According to PBEsol+D3(BJ), a neutral Sb-on-Zn antisite (Sb$_{Zn}$) in Zn$_{2}$Au$_{2}$Ca$_{3}$Sb$_{4}$ (P$\bar{3}$m1, no. 164) (44 atoms per supercell, pure elements as reference) (remark: doubtful: it includes the strain energy of another functional's geometry) has a defect formation energy of 0.81 eV. According to PBEsol, Ni$_{3}$W$_{4}$(010) surface (Cm, no. 8) (thickness t = 6.6 Å) (remark: doubtful: the cell's symmetry or starting geometry may have kept it from a lower structure) has a workfunction of 4.42 eV. At the PET-OMat-S (machine-learned potential) level, ordered Hf$_{0.4}$Zr$_{0.4}$Ti$_{0.2}$N (I4mm, no. 107) shows a formation energy per atom of -1.79 eV per atom. At the TM level, MnCaSb$_{2}$(101) surface (P4/nmm, no. 129) (thickness t = 4.0 Å) (remark: not the ground state; doubtful) shows a spin polarisation in the vicinity of the Fermi level of -3.53 %. According to r²SCAN, Ca$_{6}$Si$_{2}$NF (Fm$\bar{3}$m, no. 225) has a formation energy per atom of -1.24 eV per atom. At the HISS level, Y3Mn2Ge7 (Cmmm) shows a density of states within about 0.4 eV of the Fermi energy of 0.361 states/eV per atom. At the r²SCAN level, cadmium telluride(110) surface (P4$_{2}$/mnm, no. 136) (thickness t = 8.4 Å) shows a workfunction of 4.76 eV. In experiments on CdTe (F-43m), the work function is 5.7 eV. According to PBEsol, Zn$_{6}$Te$_{5}$S (P31m, no. 157) has a formation energy per atom of -0.45 eV per atom. According to HSE06, Zr$_{3}$Ca$_{2}$O$_{8}$(100) surface (C2/m, no. 12) (thickness t = 5.2 Å) has a computed direct gap E$_{g}$,dir of 4.709 eV. At the PET-OMAD-S (machine-learned potential) level, a neutral Mg-on-Pt antisite (Mg$_{Pt}$) (12-fold site) in SnPt$_{5}$Mg (P4/mmm, no. 123) (28 atoms per supercell, pure elements as reference) shows a defect formation energy of -0.86 eV. According to r²SCAN, Ga incorporated on the In sublattice (Ga$_{In}$) in InSc$_{2}$YN$_{4}$ (Pmmm, no. 47) (1 out of 4) has a computed largest energy gap near the Fermi level of 1.055 eV and a computed energy separation between the highest filled and lowest empty states of 1.055 eV. At the LDA level, CoRhMoTa (Fmmm, no. 69) (remark: doubtful: it includes the strain energy of another functional's geometry) shows a Mo$_{2}$RhCo–Ta$_{2}$RhCo mixing energy (Pmmm endmembers as reference) of -14 meV atom⁻¹. According to PBEsol, Pt$_{3}$Zn$_{5}$V (Imm2, no. 44) has a density of states within about 0.4 eV of the Fermi energy of 0.567 states/eV per atom, a spin polarisation in the vicinity of the Fermi level of 25.20 % and a highest spin moment of any atom of 1.125 Bohr magnetons. According to PBEsol, MnTlLi$_{2}$Br$_{6}$(100) surface (P$\bar{1}$, no. 2) (thickness t = 10.4 Å) has a γ$_{surf}$ of 0.14 J/m^2. At the HSE06 level, neutral N in an interstitial position (N$_{i}$) in ZnCo$_{2}$Zr$_{3}$ (P4/mmm, no. 123) (cell size N$_{atoms}$ = 24) shows a density of states within about 0.4 eV of the Fermi energy of 0.610 states/eV per atom. According to HLE16, Sb incorporated on the Mg sublattice (Sb$_{Mg}$) in ringwoodite (magnesium orthosilicate) (1 out of 16) has a computed largest energy gap near the Fermi level of 1.757 eV and a computed energy separation between the highest filled and lowest empty states of 1.578 eV. Experimentally, undoped Mg2SiO4 (Pnma) has an optical gap of 8.4 eV (optical absorption and reflectivity).